Simulation summary

crystal & symmetry & theory & volume [Å3/atom] & experiment \\
\hline
PbSnSr$_{6}$O$_{2}$ & Fm$\bar{3}$m & MS2 & 27.5 & - \\
6R-tantalum disulfide & - & PBE+D3(BJ) & 18.5 & TaS2 (Fmm2): volume = 35.06 Å³/atom (diffraction) \\
VNbZnCdO$_{7}$ & P1 & PET-OMat-S (machine-learned potential) & 14.8 & - \\
GaInS$_{3}$ & R3c & PET-OMat-S (machine-learned potential) & 20.8 & - \\
Ni2GaSb & Pmn21 & DFT-PBEsol & 14.7 & - \\
SnNi$_{2}$Sc$_{2}$ & P4/mbm & PET-OMat-S (machine-learned potential) & 17.1 & volume = 17.00 Å³/atom (diffraction) \\
SnP3 & R-3m & PET-OMat-S (machine-learned potential) & 21.4 & volume = 20.65 Å³/atom (diffraction) \\
ordered InSe$_{0.5}$S$_{0.5}$ & Pmn2$_{1}$ & MACE-MPA-0+D3(BJ) (machine-learned potential) & 24.7 & - \\
Hf$_{3}$Sb$_{2}$S$_{3}$ & P$\bar{6}$2m & PET-MAD-S 1.6 (machine-learned potential) & 23.3 & - \\
W$_{2}$RbO$_{6}$ & Fd$\bar{3}$m & DFT-PBE & 15.7 & - \\
In$_{3}$YN$_{4}$ & Cmmm & revTPSS & 13.2 & - \\
TiCoGe & P-62m & MACE-MPA-0 (machine-learned potential) & 13.8 & - \\